Computed values

compound & symmetry & case & theory & remark & result & measured \\
\hline
tetragonal HfZr$_{2}$N$_{3}$ & I4/mmm & Pb substituting for Hf, 1 out of 5 & PET-OMat-S (machine-learned potential) & - & substitution energy E$_{sub}$ 6.31 eV & - \\
A15 trivanadium silicide & - & neutral vanadium antisite on the Si site, 32-atom simulation cell & r²SCAN & doubtful: the average over energy may be far from the value at the Fermi level itself, and can even change the other way & mean density of states in a window of roughly ±0.4 eV centred on E$_{F}$ 1.059 states/eV per atom & - \\
Mn4Al11 & P-1 & Mo substituting for Mn (site 1 of 2), 1 in 8 & LDA & - & total spin moment per cell 2.975 Bohr magnetons; maximum site-projected spin moment 1.249 Bohr magnetons & - \\
monoclinic CuGaSSe(010) surface & Cc & film thickness 3.8 Å & PBEsol & - & average nearest-neighbor distance 2.255 Å; height difference between the highest and lowest nuclei in the film 2.551 Å; shortest nearest-neighbor distance 2.195 Å & - \\
orthorhombic CSi$_{2}$(100) surface & Imm2 & film thickness 8.0 Å & RPBE & - & ionisation energy 5.05 eV & - \\
ScTaS6 & Pm & sheet, 1 layer & optB88-vdW & - & energy of cleavage 0.54 J m⁻² & - \\
CoNiGeSi & Pmc21 & (010) surface, 11.6 Å film & LDA & doubtful: it includes the strain energy of another functional's geometry & surface energy σ 2.38 J m⁻² & - \\
rock-salt CsCl & Fm-3m & - & PET-OMat-S+D3(BJ) (machine-learned potential) & - & mean atomic volume 42.5 Å³/atom & volume 43.24 Å³/atom (diffraction) \\
MgO & P42/mnm & - & PBE & - & calculated band-gap energy 3.38 eV & MgO (cubic, Fm-3m): band gap 7.5 eV \\
Cs2PbGeIBr5 & I4mm & - & PBE & doubtful: it includes the strain energy of another functional's geometry & E$_{form}$ -1.27 eV per atom & - \\
cubic ordered Hf$_{0.75}$Ti$_{0.25}$N & Pm$\bar{3}$m & - & LAK & - & mean density of states in a window of roughly ±0.4 eV centred on E$_{F}$ 0.349 states/eV per atom & - \\
Cu2As & P4/nmm & neutral N interstitial, 24-atom cell & PBE & - & mean density of states in a window of roughly ±0.4 eV centred on E$_{F}$ 0.324 states/eV per atom & - \\
tetragonal RhCoAl$_{2}$ & P4/mmm & Ni substituting for Rh, 1 out of 8 & PBE & doubtful & total spin moment per cell 1.399 Bohr magnetons & - \\
cubic rubidium hexachloroplumbate & Fm$\bar{3}$m & neutral Rb vacancy, 36-site supercell, all Δμ = 0 relative to the elemental phases & LDA & doubtful: it includes the strain energy of another functional's geometry & ΔE$_{f}$ 5.63 eV & - \\
orthorhombic TiCoCu$_{2}$(110) surface & Pmmm & film thickness 6.5 Å & MACE-MPA-0 (machine-learned potential) & - & surface energy σ 1.44 J m⁻² & - \\
rhombohedral Cu$_{5}$NiO$_{8}$ & R$\bar{3}$m & - & PBEsol & - & mean density of states in a window of roughly ±0.4 eV centred on E$_{F}$ 0.899 states/eV per atom; maximum site-projected spin moment 0.001 Bohr magnetons & - \\
cubic sodium sulphide(110) surface & Fm$\bar{3}$m & film thickness 11.3 Å & LDA & - & EA 2.63 eV & - \\
rhombohedral Cs$_{4}$SnGeCl$_{12}$ & R$\bar{3}$m & - & HSE06@PBE & - & calculated band-gap energy 3.70 eV & - \\
L12 ScPd$_{3}$ & Pm$\bar{3}$m & neutral Pd antisite on the Sc site, 32-atom simulation cell & PBEsol & - & avg. 1NN radial relaxation around the defect (+ outward, − inward) -0.022 Å; maximum atomic displacement in the host lattice 0.022 Å & - \\
rock-salt sodium bromide & - & - & PBEsol & - & static dielectric constant ε$_{0}$ 6.5 & static permittivity 5.99 (NaCl structure) \\
VMo3N4 & P-3m1 & neutral N vacancy (next to 3 Mo and 3 V), 32-atom cell, from the pure elements & PBEsol & - & ΔE$_{f}$ 2.55 eV & - \\
ScBSe3 & I-4m2 & Ge substituting for B, under -1.5% of biaxial strain in the (001) plane (on the ordered crystal's own axes), 1 in 5 & PBE & - & a 3.570 Å; length of lattice vector c 16.26 Å; average nearest-neighbor distance at the 4-coordinate dopant site 2.485 Å; lattice volume change on a per-atom basis 2.402 % & - \\
Al5P3As2 & Imm2 & (100) surface, 5.9 Å film & PBE & - & ionisation energy 5.44 eV & - \\
orthorhombic ordered Ge$_{0.5}$Si$_{0.5}$O$_{2}$(110) surface & C222$_{1}$ & film thickness 10.0 Å & PBEsol & - & EA 4.32 eV & - \\
rhombohedral PbSnSeTe(11$\bar{2}$0) surface & R3m & film thickness 8.8 Å & PBE & - & ionisation energy 4.56 eV & - \\
CdI2-type platinum diselenide & - & 2D sheet, 2 ML & LDA & - & ionisation energy 5.16 eV & - \\
rhombohedral Ga$_{3}$P$_{3}$H$_{2}$ & R3m & 2D sheet, 1 layer thick & PBE+D3(BJ) & - & E$_{form}$ -0.17 eV per atom & - \\
wurtzite zinc sulphide & - & - & PBE & - & a 3.846 Å; length of lattice vector c 6.307 Å; density 4.005 g/cm3; average nearest-neighbor distance 2.357 Å; average distance from Zn to its 4 nearest neighbors 2.359 Å & a = 3.82, c = 6.25 Å (wurtzite), density 4.09 g/cm³ (wurtzite 2H, X-ray density) \\
ordered GeSe$_{0.75}$S$_{0.25}$ & - & As substituting for S in a sheet, 1 out of 4 & PBE & - & a 7.819 Å; lattice parameter b 8.487 Å; out-of-plane distance between the outermost atoms 2.863 Å; average nearest-neighbor distance at the 3-coordinate dopant site 2.569 Å; relative variation of the area per atom -1.207 % & - \\
Cd2SSe & P4/mmm & I substituting for S, 1 in 8 & PBEsol & doubtful & substitution energy E$_{sub}$ 0.11 eV & - \\
monoclinic Hf$_{3}$S$_{5}$Se & Cm & 2D sheet, 2 ML & PBE+D3(BJ) & - & ionisation energy 6.02 eV & - \\
rhombohedral GaAlPSb & R3m & neutral Ga antisite on the P site, 28-site supercell, all Δμ = 0 relative to the elemental phases & PBE & - & ΔE$_{f}$ 1.60 eV & - \\